Calculated properties

IrRhZnGa in F-43m, cubic, ε_biax = -3% in the (110) plane | r2SCAN meta-GGA | volume: 13.0 Å³ per atom
HfZrN2O in I4mm, tetragonal | r2SCAN meta-GGA | volume: 17.5 Å³ per atom
BaSrMgAs2 in Cmc2_1, orthorhombic, pressure: 2 GPa | MACE-MPA-0 (machine-learned potential) | volume: 29.2 Å³ per atom
CaSiAs2 in I-42d, tetragonal | DFT (PBEsol) | volume: 23.4 Å³ per atom
Ag2Cu3 in C2/m, monoclinic | HSE06 hybrid DFT | volume: 14.4 Å³ per atom
rock-salt TiC in Fm-3m, cubic, uniaxial strain ∥ [111]: +1% | MEAM (force field) | volume: 10.8 Å³ per atom; vs experiment: unstrained TiC (Fm-3m): volume = 10.13 Å³/atom (diffraction)
FrCs4HBr4 in I4/m, +3% uniaxial strain along [100] | r2SCAN meta-GGA | volume: 47.6 Å³ per atom
InLaPt2Al2 in P-3m1, trigonal | mBEEF | volume: 19.8 Å³ per atom
zinc-blende InP in F-43m, cubic | r2SCAN meta-GGA | volume: 25.8 Å³ per atom; vs experiment: volume = 25.03 Å³/atom (diffraction)
CaPtAu2 in P4/mmm | HSE06 hybrid DFT | volume: 18.3 Å³ per atom
Na2YBiO4 in P2/m, monoclinic, pressure: 2.5 GPa | OFR2 | volume: 13.8 Å³ per atom
Sr3BrCl5 in Amm2 | DFT (PBEsol) | volume: 26.2 Å³ per atom